Simulation summary

DFT-PBEsol predicts that As at the Ge position (AsGe) (next to 4 Ge) in Ge₂Si [Imma] (sublattice concentration 1/20) has a theoretical widest gap in the density of states around E_F of 0.376 eV and a theoretical HOMO-LUMO energy gap ΔE_HL of 0.000 eV.

DFT-HSE06 gives Se at the Br position (SeBr) in vacancy-ordered double perovskite cesium tin(IV) bromide (doped with 4.17% selenium) (remark: doubtful) a theoretical widest gap in the density of states around E_F of 1.325 eV.

DFT (LDA) predicts that Cd₂GeSiO₆ [R3] has a theoretical widest gap in the density of states around E_F of 2.058 eV and a theoretical HOMO-LUMO energy gap ΔE_HL of 2.058 eV.

HSEsol gives Ge substituting for Si (4-fold site) in Si3Se2O4 [C2] (1 in 9) a theoretical widest gap in the density of states around E_F of 2.703 eV and a theoretical HOMO-LUMO energy gap ΔE_HL of 2.703 eV.

DFT-HSE06 gives GaAlN₂ [Cm] a theoretical widest gap in the density of states around E_F of 4.022 eV and a theoretical HOMO-LUMO energy gap ΔE_HL of 4.022 eV.

PBE+D3 gives a neutral Sb monovacancy (VSb) in zinc-blende indium(III) antimonide [F4̄3m] (32-atom supercell) a theoretical widest gap in the density of states around E_F of 0.206 eV and a theoretical HOMO-LUMO energy gap ΔE_HL of 0.000 eV. In the lab, undoped InSb (sphalerite, F-43m) shows a band gap of 0.18 eV (at Γ).

DFT-HSE06 gives a sheet of Hf₃SnSe₂S₆ a theoretical widest gap in the density of states around E_F of 0.817 eV and a theoretical HOMO-LUMO energy gap ΔE_HL of 0.817 eV.

DFT-PBEsol gives Ge substituting for P (site 2 of 2) in In2Ga2P3As [Pmm2] (8.33% Ge) a theoretical widest gap in the density of states around E_F of 0.296 eV and a theoretical HOMO-LUMO energy gap ΔE_HL of 0.000 eV.

DFT-PBEsol gives H at the O position (HO) in rutile (titania) (sublattice concentration 1/16) a theoretical widest gap in the density of states around E_F of 2.178 eV and a theoretical HOMO-LUMO energy gap ΔE_HL of 0.000 eV. Experimentally, undoped TiO2 (rutile, P42/mnm) has a band gap of 3.06 eV (direct).

DFT-PBEsol gives silicon(IV) selenide [Ibam] a theoretical widest gap in the density of states around E_F of 1.364 eV and a theoretical HOMO-LUMO energy gap ΔE_HL of 1.364 eV. In the lab, SiSe2 (phase not stated) shows a band gap of 2.4 eV.

TPSS predicts that aluminium oxide [R3̄] has a theoretical widest gap in the density of states around E_F of 6.189 eV and a theoretical HOMO-LUMO energy gap ΔE_HL of 6.189 eV. When Al2O3 (hR10, R-3c) is measured, the band gap is 8.7 eV (ceramic, >99% purity).

DFT-PBEsol predicts that ScGe₂NbO₈ [I4̄] has a theoretical widest gap in the density of states around E_F of 2.965 eV and a theoretical HOMO-LUMO energy gap ΔE_HL of 2.965 eV.

PBE+D4 gives a neutral As monovacancy (VAs) in Al₂PAs [P3m1] (36-atom supercell) (remark: doubtful: the moment doesn't fit the electron count, so bands are partly filled on this k-mesh) a theoretical widest gap in the density of states around E_F of 0.899 eV and a theoretical HOMO-LUMO energy gap ΔE_HL of 0.000 eV.

DFT-PBEsol predicts that Cd₂SSe [R3m] has a theoretical widest gap in the density of states around E_F of 0.597 eV and a theoretical HOMO-LUMO energy gap ΔE_HL of 0.597 eV.

RPBE gives HCdOCl [P63mc] a theoretical widest gap in the density of states around E_F of 2.888 eV and a theoretical HOMO-LUMO energy gap ΔE_HL of 2.888 eV.

HSE06@PBE gives a neutral Si-on-C antisite (site 2 of 3) in SnSi4C5 [I-4m2] (50-atom cell) a theoretical widest gap in the density of states around E_F of 1.765 eV and a theoretical HOMO-LUMO energy gap ΔE_HL of 1.765 eV.

rVV10 gives WMo3S3Te5 [P1] (remark: doubtful: it relaxed to a cell whose proportions differ from the given one's by over 8%) a theoretical widest gap in the density of states around E_F of 0.445 eV and a theoretical HOMO-LUMO energy gap ΔE_HL of 0.445 eV.

DFT (LDA) gives AlInO₃ [R3c] a theoretical widest gap in the density of states around E_F of 2.411 eV and a theoretical HOMO-LUMO energy gap ΔE_HL of 2.411 eV.

PBE0@PBE gives MoSeS [P-3m1] a theoretical widest gap in the density of states around E_F of 1.734 eV and a theoretical HOMO-LUMO energy gap ΔE_HL of 1.734 eV. Experiment gives MoSeS (P3m1) a band gap of 1.96 eV (film, 1 layer, 13 K, scanning tunnelling spectroscopy).

DFT-r2SCAN predicts that a neutral Si monovacancy (VSi) (site 3 of 5) in Si₅GeN₈ [Pm] (28-atom supercell) has a theoretical widest gap in the density of states around E_F of 2.850 eV and a theoretical HOMO-LUMO energy gap ΔE_HL of 0.000 eV.

DFT-HSE06 predicts that Se at the As position (SeAs) (site 2 of 2) in Al₃NPAs [P3m1] (sublattice concentration 1/8) has a theoretical widest gap in the density of states around E_F of 0.502 eV and a theoretical HOMO-LUMO energy gap ΔE_HL of 0.000 eV.

DFT-PBE gives Zn at the Al position (ZnAl) (6-fold site) in Ga₂Al₂SiO₈ [Cm] (sublattice concentration 1/4) a theoretical widest gap in the density of states around E_F of 2.975 eV and a theoretical HOMO-LUMO energy gap ΔE_HL of 0.000 eV.

HSE03 predicts that a neutral Se vacancy in a sheet of Sc2SeTe2 (35-atom cell) has a theoretical widest gap in the density of states around E_F of 1.044 eV, a theoretical HOMO-LUMO energy gap ΔE_HL of 0.216 eV, a total magnetic moment per cell of 0.000 μ_B and a largest on-site spin moment of 0.000 μ_B.

HSE06@PBE predicts that Sn at the Ge position (SnGe) in GeSiO₄ [P4̄2₁m] (sublattice concentration 1/4) has a theoretical widest gap in the density of states around E_F of 4.763 eV and a theoretical HOMO-LUMO energy gap ΔE_HL of 4.763 eV.